Simulation summary

With PET-OMAD-S (machine-learned potential), we obtain for WHfSiGe (space group Pmmm, No. 47) (remark: without LO-TO splitting) a highest zone-center phonon of 296 cm⁻¹.
Calculations on SiPI (space group Ima2) with PET-MAD-S 1.6+D3(BJ) (machine-learned potential) (remark: doubtful: it relaxed to a cell whose proportions differ from the given one's by over 8%; without LO-TO splitting) yield a highest zone-center phonon of 597 cm⁻¹.
With SevenNet-l3i5 (machine-learned potential), we obtain for ZrTiPb2O6 (space group P4/mmm, No. 123) (remark: without LO-TO splitting) a highest zone-center phonon of 764 cm⁻¹.
With DFT-PBE, we obtain for ordered Mg0.5Cd0.5Te (space group P-4m2, No. 115) (-2.4% uniaxial strain along [001], other dimensions held) (remark: without LO-TO splitting) a highest zone-center phonon of 251 cm⁻¹.
Calculations on ordered Si0.5Ge0.25Sn0.25 (space group P3m1, No. 156) (-2% biaxial strain in the (0001) plane) with DFT-PBE (remark: without LO-TO splitting) yield a highest zone-center phonon of 376 cm⁻¹.
With DFT (LDA), we obtain for MoSb (space group P-6m2, No. 187) (remark: without LO-TO splitting) a highest zone-center phonon of 261 cm⁻¹.
With DFT-PBE, we obtain for Al2GaAs3 (space group I-4m2, No. 119) (+1% biaxial strain in the (001) plane) (remark: without LO-TO splitting) a highest zone-center phonon of 368 cm⁻¹.
Experiment gives unstrained AlAs (zinc blende, F-43m) a highest zone-centre phonon of 363 cm⁻¹ (Raman). Calculations on wurtzite aluminum arsenide (on the lattice of GaAs) with MACE-MPA-0 (machine-learned potential) (remark: without LO-TO splitting) yield a highest zone-center phonon of 323 cm⁻¹.
With DFT-PBEsol, we obtain for a two-dimensional structure of germanium selenide (GeSe) (+2.25% uniaxial strain along a shortest lattice vector) (remark: without LO-TO splitting) a highest zone-center phonon of 240 cm⁻¹.
Calculations on a sheet of InI (-0.5% uniaxial strain in its plane, at right angles to a shortest lattice vector) with DFT-PBE (remark: without LO-TO splitting) yield a highest zone-center phonon of 101 cm⁻¹.
Calculations on Ga2AlP2As (space group I-4m2, No. 119) with DFT-PBE (remark: without LO-TO splitting) yield a highest zone-center phonon of 423 cm⁻¹.
Calculations on IrPtCu9Al (space group Imm2) with MACE-MPA-0 (machine-learned potential) (remark: without LO-TO splitting) yield a highest zone-center phonon of 267 cm⁻¹.
Calculations on CuKH2O2 (space group Amm2, No. 38) with SevenNet-l3i5 (machine-learned potential) (remark: without LO-TO splitting) yield a highest zone-center phonon of 3797 cm⁻¹.
With Stillinger-Weber (force field), we obtain for ordered ZnSe0.25Te0.75 (space group Pmm2, No. 25) (remark: without LO-TO splitting) a highest zone-center phonon of 308 cm⁻¹.
Calculations on tantalum tetratelluride (TaTe4) (space group P4/mcc, No. 124) (-3.6% biaxial strain in the (001) plane) with DFT-PBEsol (remark: without LO-TO splitting) yield a highest zone-center phonon of 189 cm⁻¹.
Calculations on NiCo2Mn3 (space group P4/mmm, No. 123) with SevenNet-l3i5 (machine-learned potential) (remark: without LO-TO splitting) yield a highest zone-center phonon of 227 cm⁻¹.